Calculated properties

RbAgCaH4 in I4mm was studied in PET-MAD-S 1.6 (machine-learned potential), where its volume per atom equals 18.1 Å³ per atom.
Within PBEsol+D3(BJ), Rb2SF4Cl2 in I4/m is found to have a harmonic mean of the directional hole effective masses of 2.166 m₀.
Within HSE06, Al8P4As3Sb in P3m1 (-2.25% uniaxial strain along [11-20]) is found to have a volume per atom of 22.1 Å³ per atom.
wurtzite ZnS in P63mc was studied in r2SCAN+D3(BJ)-ATM, where its volume per atom equals 19.4 Å³ per atom. When it is measured, the volume is 19.81 Å³/atom (diffraction).
BaRhIrAl2 in I-4m2 was studied in PBEsol (remark: without LO-TO splitting), where its maximum zone-center phonon frequency (no LO-TO splitting) equals 352 cm-1.
Cs3Ag2Cl2Br3 in I4/mmm was studied in r2SCAN+D4, where its average electron effective mass equals 0.39 m₀.
Within HISS, In3Al2N3P2 in R3m is found to have a D(E) averaged from about 0.2 eV below to about 0.2 eV above EF of 0.037 states/eV per atom.
Within r2SCAN, hcp elemental cadmium (-0.75% [11-20] uniaxial strain) (remark: doubtful: the k-mesh, or the interpolation on it, may be too coarse) is found to have a ρ(300 K) of 11.8 μΩ-cm. Experimentally, unstrained Cd (hcp, P63/mmc) has a resistivity of 7.4 μΩ cm.
Mg2Cd2HgTe5 in R3m was studied in TASK, where its average electron effective mass equals 0.14 m₀.
Ga3PAs2 in I-4m2 (+2.4% (001) biaxial strain) was studied in PBEsol, where its softest optical mode frequency at q = 0 (negative if unstable) equals 73.87 cm-1, its directionally averaged lattice thermal conductivity κL at 300 K equals 27.94 W m-1 K-1, its in-plane (⊥ c) lattice thermal conductivity at 300 K equals 31.07 W m-1 K-1 and its directionally averaged lattice thermal conductivity at 300 K without isotope scattering equals 28.45 W m-1 K-1.
Cd3Hg3Se2S4 in Cm was studied in HSE06, where its formation enthalpy equals -0.51 eV/atom.
AgGa5Te8 in P-42m was studied in PBEsol (remark: doubtful), where its c-axis κ_lat at 300 K equals 1.388 W m-1 K-1 and its directionally averaged lattice thermal conductivity at 300 K without isotope scattering equals 2.478 W m-1 K-1. When AgGa5Te8 (I41/a) is measured, the thermal conductivity is 0.54 W/(m K) (polycrystal, 295 K, laser flash).
VPd2Au in P4/mmm (+1.5% uniaxial strain along [100], other dimensions held) was studied in AM05, where its D(E) averaged from about 0.2 eV below to about 0.2 eV above EF equals 0.887 states/eV per atom and its average band velocity magnitude at EF equals 4.088 10⁵ m/s.
Within r2SCAN, La6LuScO2 in Fm-3m (-1% (001) biaxial strain) is found to have a softest optical mode frequency at q = 0 (negative if unstable) of 41.42 cm-1.
Within HSE06, CoNiCu2 in I-4m2 (remark: doubtful: the cells may be in different spin or electronic states, so their differences needn't come from the stated change) is found to have a formation enthalpy of 0.00 eV/atom.
In3Ga4P7 in R3m was studied in PBEsol (remark: without LO-TO splitting), where its maximum zone-center phonon frequency (no LO-TO splitting) equals 376 cm-1.
Al4N3P in Pmm2 was studied in PET-MAD-S 1.6 (machine-learned potential), where its softest optical mode frequency at q = 0 (negative if unstable) equals 192.6 cm-1.
LiICl2 in R-3m was studied in PET-OMat-S (machine-learned potential), where its softest optical mode frequency at q = 0 (negative if unstable) equals -82.83 cm-1.
Within SevenNet-l3i5+D3(BJ) (machine-learned potential), Ruddlesden-Popper Ba2ZrO4 (-3% (001) biaxial strain) is found to have a softest optical mode frequency at q = 0 (negative if unstable) of 88.73 cm-1.
Within r2SCAN+rVV10, Hf6N2O in P-31m (at a pressure of 2.5 GPa) is found to have a volume per atom of 15.0 Å³ per atom.
Within HISS, Mo3WO12 in Pm is found to have a highest phonon frequency at q = 0 for the cell used in the calculation of 1102 cm-1.
Ag3VSe4 in P-43m was studied in AM05 (remark: doubtful), where its average electron effective mass equals 3.39 m₀.
Within r2SCAN, barium zirconium oxide (BaZrO3) in I4/mcm (under +3% shear between [110] and [001]) is found to have an avg. NN distance rNN of 2.263 angstrom, a shortest bond length from Zr to its first coordination sphere of 2.104 angstrom and a distance from zirconium to the furthest atom in its first coordination sphere of 2.105 angstrom.
Within HISS, Ca2Au in Cmce (+0.5% [100] uniaxial strain) is found to have a D(E) averaged from about 0.2 eV below to about 0.2 eV above EF of 0.585 states/eV per atom.
Te2Se in R3m (at a pressure of 1 GPa) was studied in rev-vdW-DF2, where its volume per atom equals 29.7 Å³ per atom.
Within MACE-MPA-0 (machine-learned potential), ZrRhCuSn in F-43m is found to have a G_Hill of 32.07 GPa, a Young's modulus E in the Hill approximation of 90.14 GPa, an elastic stiffness constant C11 of 172.1 GPa, an elastic stiffness constant C12 of 151.7 GPa, an elastic stiffness constant C44 of 65.59 GPa and a νH of 0.405.
KAgCdS2 in P2/c was studied in PBEsol, where its harmonic mean of the directional hole effective masses equals 0.963 m₀, its G_Hill equals 8.79 GPa, its Young's modulus E in the Hill approximation equals 23.20 GPa, its highest phonon frequency at q = 0 for the cell used in the calculation equals 346.0 cm-1, its νH equals 0.320 and its longitudinal sound speed in the polycrystalline material equals 2.806 km/s.
Within r2SCAN, Ba2ZrPbO6 in Fm-3m (-1% [111] uniaxial strain) is found to have an a of 8.470 angstrom, a theoretical density of 7.314 g/cm3, an avg. NN distance rNN of 2.268 angstrom, a shortest bond length from Ba to its first coordination sphere of 2.980 angstrom, a distance from barium to the furthest atom in its first coordination sphere of 3.007 angstrom and a strain averaged over the two transverse directions of 0.274 %.
BaSrCuZn in R3m was studied in LDA (remark: doubtful), where its average band velocity magnitude at EF equals 4.342 10⁵ m/s.
FeSi-type RuSi in P213 (+2.25% biaxial strain in the (001) plane, other dimensions held) was studied in r2SCAN, where its E_strained − E_unstrained equals 18.15 meV atom⁻¹ and its average in-plane normal stress (+ tensile, − compressive) equals 9.558 GPa.
ZrTiSe4 in P2/m (+1.5% biaxial strain in the (100) plane) was studied in vdW-DF2, where its E_strained − E_unstrained equals 4.451 meV atom⁻¹ and its average in-plane normal stress (+ tensile, − compressive) equals 1.668 GPa.
lanthanum yttriate (LaYO3) in P-6m2 was studied in PBE0, where its volume per atom equals 20.5 Å³ per atom.